Simulation summary

We ran r²SCAN on Zn2CdTe3 (space group Cc, No. 9) and found that its mean atomic volume is 30.6 Å³/atom.

When Pr3AsS5Cl2 (space group Cc, No. 9) is calculated with r2SCAN+rVV10 (remark: 4f levels left out), the calculated band-gap energy is 2.52 eV.

We ran r²SCAN on Pd2LaAs (space group Pnma, No. 62) and found that its magnetic moment per atom is 0.00 μB per atom.

When Y2BaO4 (space group Pnma, No. 62) is calculated with the study of doping limits (r2SCAN, against HSE06's band edges), the n-type pinning energy below the CBM is 0.11 eV and the E_pin(p-type) − E_VBM is 0.70 eV.

Experimentally, BiSb3Te6 (alloy, R-3m) has a shear modulus of 20 GPa (ultrasonic pulse-echo). Experimentally, Bi0.5Sb1.5Te3 (alloy, R-3m) has a Young's modulus of 51 GPa (polycrystal, melt spun, plasma activated sintered, pulse-echo). We ran r2SCAN+rVV10 on BiSb3Te6 (space group Pmc2_1, No. 26) and found that its elastic shear modulus is 9 GPa and its elastic modulus is 23 GPa.

When VSi2 (space group Fddd) is calculated with r²SCAN, the magnetic moment per atom is 0.00 μB per atom.

When Hg5Se4S (space group R3m) is calculated with r²SCAN, the mean atomic volume is 28.8 Å³/atom.

When In3AsSe6 (space group P-1, No. 2) is calculated with r²SCAN, the mean atomic volume is 28.3 Å³/atom.